Calculated properties

MgCd2Zn3S6 (space group Cm, monoclinic) was studied in MACE-MPA-0+D3(BJ) (machine-learned potential), where its V/N equals 22 Å3/atom.

Within r²SCAN, AlB3N3As (space group Cm, monoclinic) is found to have a V/N of 10 Å3/atom.

Within r²SCAN, PdNi3Si2 (space group P4mm) is found to have a V/N of 12 Å3/atom.

Within PET-OMat-S+D3(BJ) (machine-learned potential), BaMg2Sb2O8 (space group R-3, rhombohedral) is found to have a V/N of 14 Å3/atom.

Within PBEsol, Ba2HoSbO6 (space group Fm-3m, cubic) (-1.5% biaxial strain in the (001) plane) (remark: not the ground state) is found to have a V/N of 14 Å3/atom.

cubic InN (-1.2% biaxial strain in the (001) plane) was studied in vdW-DF3-opt1, where its V/N equals 15 Å3/atom. In experiments on unstrained InN (P63mc), the volume is 15.39 Å³/atom (diffraction).

TiPt6Si4 (space group P-6m2) was studied in r²SCAN+SOC, where its V/N equals 15 Å3/atom.

TiMoGe2 (space group Imm2, orthorhombic) was studied in r²SCAN, where its V/N equals 15 Å3/atom.

Within r²SCAN+D4, Rb2Ca2SbBi (space group P4mm) (+3% uniaxial strain along [100]) is found to have a V/N of 42 Å3/atom.

Within PBEsol, HP-Bi2O3 (space group P31c) is found to have a V/N of 15 Å3/atom. Experiment gives Bi2O3 (P-421c) a volume of 16.91 Å³/atom (diffraction).

Within MACE-MPA-0 (machine-learned potential), NbAl (space group P63/mmc, hexagonal) is found to have a V/N of 17 Å3/atom.

YGe3 (space group Cmcm, orthorhombic) (+1% uniaxial strain along [010]) was studied in HSE06, where its V/N equals 21 Å3/atom.

SrCa5Ge2O2 (space group I4/mmm) was studied in PBEsol, where its V/N equals 21 Å3/atom.

Within PBEsol, Ni2AgSn (space group P63/mmc, hexagonal) is found to have a V/N of 15 Å3/atom.

Within PET-MAD-S 1.6 (machine-learned potential), Cs2Au2Zn2Te3Se (space group Cm, monoclinic) is found to have a V/N of 33 Å3/atom.

SrZn2Ge2 (space group C2/m) was studied in r²SCAN, where its V/N equals 20 Å3/atom.

SrMgIn3 (space group I-4m2, tetragonal) was studied in BEEF-vdW, where its V/N equals 30 Å3/atom.

Pb3MgSe4 (space group P4/mmm) was studied in HISS, where its V/N equals 27 Å3/atom.

Within PET-MAD-S 1.6 (machine-learned potential), InGa2AlP4 (space group I-42m) is found to have a V/N of 22 Å3/atom.

OsOI2 (space group Immm, orthorhombic) was studied in rVV10, where its V/N equals 25 Å3/atom.

Within SevenNet-0 (machine-learned potential), Zr2N2Se (space group P63/mmc, hexagonal) is found to have a V/N of 16 Å3/atom.

ZnHg3Te4 (space group R3m, rhombohedral) was studied in PET-OMAD-S (machine-learned potential), where its V/N equals 33 Å3/atom.

MgInAlSe3S (space group P1, triclinic) was studied in PBEsol, where its V/N equals 26 Å3/atom.

Within PBEsol, Mn2RhB2 (space group Cmmm) is found to have a V/N of 9 Å3/atom.